Simulation summary

LAK run on GdSi (Pnma) finished: energy of formation = -0.7 eV/atom
rev-vdW-DF2 run on vanadium(III) chloride (R-3) finished: energy of formation = -1.4 eV/atom; vs lab value: formation enthalpy = -580.8 kJ/mol (298 K, standard value quoted from the CRC Handbook)
PBE+U run on Cr2(SO4)3 (R-3) finished: energy of formation = -1.9 eV/atom; vs lab value: formation enthalpy = -695.7 kcal/mol (298 K)
HSEsol run on Ba3MgSb2O9 (P63/mmc) finished: energy of formation = -2.4 eV/atom
optB86b-vdW run on beta-Ge3N4 (P63/m) finished: energy of formation = -0.2 eV/atom; vs lab value: Ge3N4 (phase not stated): formation enthalpy = -0.0935 eV/atom (298 K)
PBEsol run on CsBi3Se5 (Pnma) finished: energy of formation = -0.6 eV/atom
HSE06, corrected for spin-orbit coupling run on tetragonal red lead finished: energy of formation = -0.9 eV/atom; vs lab value: formation enthalpy = -1.064 eV/atom (red lead, 298 K)
r2SCAN run on olivine lithium iron phosphate finished: energy of formation = -2.2 eV/atom; vs lab value: formation enthalpy = -1616 kJ/mol (high-temperature drop calorimetry)
BLYP run on orthorhombic barium bromide (Pnma) finished: energy of formation = -2.3 eV/atom; vs lab value: formation enthalpy = -755.3 kJ/mol (298 K)
vdW-DF-cx run on Bi2 Cl3 Cs3 I6 (P-3m1) finished: energy of formation = -1.2 eV/atom
HSE06, corrected for spin-orbit coupling run on NbPt3 (P21/m) finished: energy of formation = -0.8 eV/atom
BLYP run on baddeleyite (zirconia) finished: energy of formation = -3.6 eV/atom; vs lab value: formation enthalpy = -1100 kJ/mol (monoclinic, 298 K)
LDA run on cubic europium(II) fluoride finished: energy of formation = -4.0 eV/atom; vs lab value: formation enthalpy = -1188 kJ/mol
r2SCAN+D4 run on B2 ScPt (Pm-3m) finished: energy of formation = -1.3 eV/atom; vs lab value: formation enthalpy = -209.6 kJ/mol
BEEF-vdW run on As2 Na2 O1 Ti2 (I4/mmm) finished: energy of formation = -1.2 eV/atom
vdW-DF3-opt2 run on B33 ZrPd finished: energy of formation = -0.7 eV/atom; vs lab value: ZrPd (Cm): formation enthalpy = -122.6 kJ/mol (high-temperature mixing calorimetry at 1400 K)
PBE run on cobalt triphosphide skutterudite finished: energy of formation = -0.5 eV/atom; vs lab value: formation enthalpy = -64 kcal/mol, or -0.694 eV/atom (298 K)
r2SCAN run on Ge2 Na2 S6 Zn1 (Cc) finished: energy of formation = -0.8 eV/atom
HSE06+D3 run on YAG garnet finished: energy of formation = -3.5 eV/atom; vs lab value: formation enthalpy = -7177 kJ/mol (298 K, calorimetry)
r2SCAN run on A15 Mo3Al (Pm-3n) finished: energy of formation = -0.3 eV/atom
BEEF-vdW run on transjordanite (dinickel phosphide) finished: energy of formation = -0.4 eV/atom; vs lab value: formation enthalpy = -44 kcal/mol, or -0.636 eV/atom (298 K)
optB88-vdW run on tantalum trichloride (C2/m) finished: energy of formation = -1.4 eV/atom; vs lab value: TaCl3 (phase not stated): formation enthalpy = -130.5 kcal/mol (298 K)
HSE06+D3 run on C15 LuRh2 finished: energy of formation = -0.9 eV/atom
vdW-DF-cx run on ytterbium iron oxide YbFe2O4 (R-3m) finished: energy of formation = -1.9 eV/atom
r2SCAN run on gadolinium vanadate (I41/amd) finished: energy of formation = -3.3 eV/atom
r2SCANh run on intermetallic HfPtSn (F-43m) finished: energy of formation = -1.2 eV/atom
optB86b-vdW run on wulfenite (lead molybdate) (I41/a) finished: energy of formation = -2.0 eV/atom; vs lab value: formation enthalpy = -1051.9 kJ/mol (wulfenite, 298.15 K)
MS2 run on iron germanide Fe2Ge3 (P-4c2) finished: energy of formation = -0.1 eV/atom
rVV10 run on cesium mercury tin sulfide Cs2HgSn3S8 (P212121) finished: energy of formation = -0.6 eV/atom
revTPSS run on tetragonal bismuth oxybromide (P4/nmm) (remark: it relaxed far from the starting structure) finished: energy of formation = -1.2 eV/atom; vs lab value: formation enthalpy = -297 kJ/mol
r2SCAN+D4 run on defect chalcopyrite zinc indium telluride finished: energy of formation = -0.5 eV/atom
HSE06, corrected for spin-orbit coupling run on scheelite hafnium germanate finished: energy of formation = -2.7 eV/atom